Computed values

Task: estimate the MACE-MPA-0 (machine-learned potential) result for rhombohedral HfBi₂NiO₆ (space group R3) (remark: without LO-TO splitting).
Answer: ω_max(Γ) 659 1/cm

Q: What does DFT (PBEsol) give for trigonal GaScYN₃ (space group P3m1) ((0001)-plane biaxial strain: -3.6%) (remark: without LO-TO splitting)?
A: The ω_max(Γ) is 655 1/cm.

Q: What does DFT-LDA give for tetragonal TlS (space group I4/mcm) (on the lattice of TlSe) (remark: without LO-TO splitting)?
A: The ω_max(Γ) is 291 1/cm.

Q: What does PET-OMAD-S (machine-learned potential) give for rhombohedral InAuSTe (space group R3m) (remark: without LO-TO splitting)?
A: The ω_max(Γ) is 314 1/cm.

Q: What does SevenNet-l3i5+D3(BJ) (machine-learned potential) give for tetragonal CaK₂H₂Cl₂ (space group P4/mmm) (remark: without LO-TO splitting)?
A: The ω_max(Γ) is 1207 1/cm.

Q: What does DFT (PBE) give for trigonal Al₂InScN₄ (space group P3m1) ((11-20)-plane biaxial strain: -1.5%) (remark: without LO-TO splitting)?
A: The ω_max(Γ) is 785 1/cm.

Experimentally, Si0.5Ge0.5 (diamond-type random alloy, Fd-3m) has a highest zone-centre phonon of 490 cm⁻¹ (film, 300 K, Raman scattering).
Task: estimate the PET-OMAD-S (machine-learned potential) result for trigonal ordered Si₀.₅Ge₀.₅ (space group P3m1) (uniaxial [1-100] strain of -0.5%) (remark: without LO-TO splitting).
Answer: ω_max(Γ) 460 1/cm

Task: estimate the DFT (PBE) result for a 2D sheet of bismuth tellurium iodide (biaxially strained in plane by +1.5%) (remark: without LO-TO splitting).
Answer: ω_max(Γ) 141 1/cm

Q: What does DFT (PBEsol) give for Ni3O4 (space group Fd-3m) (+3% biaxial strain in the (001) plane, other dimensions held) (remark: without LO-TO splitting)?
A: The ω_max(Γ) is 582 1/cm.

Q: What does DFT (PBEsol) give for rhombohedral AlGaAsSb (space group R3m) ((0001)-plane biaxial strain: +2.4%) (remark: doubtful: the k-mesh, or the interpolation on it, may be too coarse; without LO-TO splitting)?
A: The ω_max(Γ) is 341 1/cm.

Task: estimate the PET-OMAD-S (machine-learned potential) result for trigonal ordered Ge₀.₇₅Si₀.₂₅ (space group P-3m1) ((11-20)-plane biaxial strain: -1%) (remark: without LO-TO splitting).
Answer: ω_max(Γ) 392 1/cm

Task: estimate the DFT-LDA result for cubic ordered Sn₀.₃₇₅Si₀.₆₂₅ (space group P-43m) (remark: without LO-TO splitting).
Answer: ω_max(Γ) 435 1/cm

Q: What does PET-OMat-S (machine-learned potential) give for orthorhombic ordered Cs₀.₇₅Rb₀.₂₅Cl (space group Cmmm) (remark: without LO-TO splitting)?
A: The ω_max(Γ) is 138 1/cm.

Task: estimate the PET-OMat-S (machine-learned potential) result for orthorhombic Ga₈AuSb (space group C222) (remark: without LO-TO splitting).
Answer: ω_max(Γ) 173 1/cm

Q: What does DFT (PBE) give for SrCaF4 (space group R-3m) (+3% biaxial strain in the (0001) plane) (remark: without LO-TO splitting)?
A: The ω_max(Γ) is 326 1/cm.

Q: What does MACE-MPA-0 (machine-learned potential) give for tetragonal Sn₂LaKO₆ (space group P4/mmm) (remark: without LO-TO splitting)?
A: The ω_max(Γ) is 704 1/cm.

Q: What does DFT (PBEsol) give for trigonal CrTiN (space group P3m1) (remark: without LO-TO splitting)?
A: The ω_max(Γ) is 642 1/cm.

Task: estimate the PET-MAD-S 1.6 (machine-learned potential) result for tetragonal AlBaS₂F (space group P4/mmm) (remark: without LO-TO splitting).
Answer: ω_max(Γ) 306 1/cm

Q: What does DFT (PBEsol) give for rhombohedral ZnHgSSe (space group R3m) (remark: without LO-TO splitting)?
A: The ω_max(Γ) is 270 1/cm.

When unstrained NiS (R3m) is measured, the highest zone-centre phonon is 370 cm⁻¹ (Raman).
Q: What does SevenNet-l3i5 (machine-learned potential) give for alpha-NiS (space group P63/mmc) (+2% uniaxial strain along [1-100]) (remark: without LO-TO splitting)?
A: The ω_max(Γ) is 299 1/cm.

Task: estimate the MACE-MPA-0 (machine-learned potential) result for cubic Be₂Ge (space group Fm-3m) ((110)-plane biaxial strain: +0.75%) (remark: without LO-TO splitting).
Answer: ω_max(Γ) 397 1/cm

Task: estimate the SevenNet-l3i5 (machine-learned potential) result for TiTaNbC3 (space group I4mm) (remark: without LO-TO splitting).
Answer: ω_max(Γ) 720 1/cm

Task: estimate the PET-OMAD-S (machine-learned potential) result for rhombohedral H₂ZrMoO₆ (space group R-3) (remark: without LO-TO splitting).
Answer: ω_max(Γ) 1287 1/cm

Q: What does DFT (PBEsol) give for orthorhombic palladium monogermanide (remark: without LO-TO splitting)?
A: The ω_max(Γ) is 241 1/cm.